DFT results

Q: What does PET-OMat-S (machine-learned potential) give for LiI (space group Fm-3m) (at 1 GPa)?
A: The volume per atom is 26.0 Å^3/atom.
Measurements on LiI (Fm-3m) at ambient pressure find a volume of 27.00 Å³/atom (diffraction).